We ran r2SCAN on KN$_{18}$Si$_6$W$_7$ (space group C2/m, #12) and found that its V/N is 11.6 A^3/atom.

We ran r2SCAN on ScMo2As2S2 (space group P63/mmc) (no spin) and found that its V/N is 18.2 A^3/atom.

When CoFe$_2$Tc (space group Fm$\bar{3}$m, #225) is calculated with r2SCAN, the V/N is 12.4 A^3/atom.

When CdTe (F-43m) is measured, the volume is 34.01 Å³/atom (diffraction). When CdTe (space group Pnnm) is calculated with r2SCAN+rVV10, the V/N is 34.0 A^3/atom.

We ran r2SCAN on Al$_{17}$C$_{18}$WZr$_{36}$ (space group P$\bar{6}$m2, #187) and found that its V/N is 17.3 A^3/atom.

We ran PBEsol on Al$_2$MoO$_6$ (space group P4$_2$/mnm, #136) and found that its V/N is 9.6 A^3/atom.

We ran r2SCAN on Nb3Sn2B4 (space group Cmmm) and found that its V/N is 13.8 A^3/atom.

When Y2Ir3Al9 (space group Cmcm) is calculated with r2SCAN, the V/N is 16.6 A^3/atom.

When O$_4$RhTa (space group P2/c, #13) is calculated with r2SCAN, the V/N is 11.2 A^3/atom.

We ran r2SCAN+rVV10 on BaSb3 (space group C2/m) and found that its V/N is 34.9 A^3/atom.

We ran PBEsol on GeNb$_4$S$_3$Ta$_{14}$W$_6$ (space group P4mm, #99) and found that its V/N is 16.7 A^3/atom.

When LiHg22Cd8CmS32 (space group P-42m) is calculated with r2SCAN+rVV10, the V/N is 25.4 A^3/atom.

When CuLi$_5$O$_4$ (space group C2/m, #12) is calculated with r2SCAN, the V/N is 9.4 A^3/atom.

We ran r2SCAN on BiCaO$_6$SrTa (space group R3, #146) and found that its V/N is 14.5 A^3/atom.

When MnSc2O4 (space group Fd-3m) is calculated with r2SCAN+U+rVV10, the V/N is 12.2 A^3/atom.

We ran r2SCAN on Ba$_2$O$_6$ReTl (space group C2/m, #12) and found that its V/N is 17.1 A^3/atom.

Measurements on O9Rb2Si3Ti (P63/m) find a volume of 13.65 Å³/atom (diffraction). We ran r2SCAN on wadeite-type O$_9$Rb$_2$Si$_3$Ti and found that its V/N is 13.8 A^3/atom.

When Rb2SrHfO4 (space group P2/c) is calculated with r2SCAN+rVV10, the V/N is 16.9 A^3/atom.

When Ca6CrRuN6 (space group R3) is calculated with r2SCAN, the V/N is 15.6 A^3/atom.

We ran r2SCAN on GePd$_3$ (space group Pnma, #62) and found that its V/N is 15.2 A^3/atom.

We ran r2SCAN on Cr$_3$In$_2$Se$_{16}$Ti$_3$Tl$_4$ (space group P$\bar{1}$, #2) and found that its V/N is 27.1 A^3/atom.

When Ag$_2$Al$_4$AsPS$_4$ (space group Pmc2$_1$, #26) is calculated with r2SCAN, the V/N is 21.4 A^3/atom.

Measurements on BaAl2Si2O8 (P21/c) find a volume of 14.31 Å³/atom (diffraction). We ran r2SCAN on hexacelsian (barium aluminosilicate) (space group P$\bar{3}$, #147) and found that its V/N is 14.6 A^3/atom.

We ran r2SCAN on HMgP (space group C2, #5) and found that its V/N is 17.3 A^3/atom.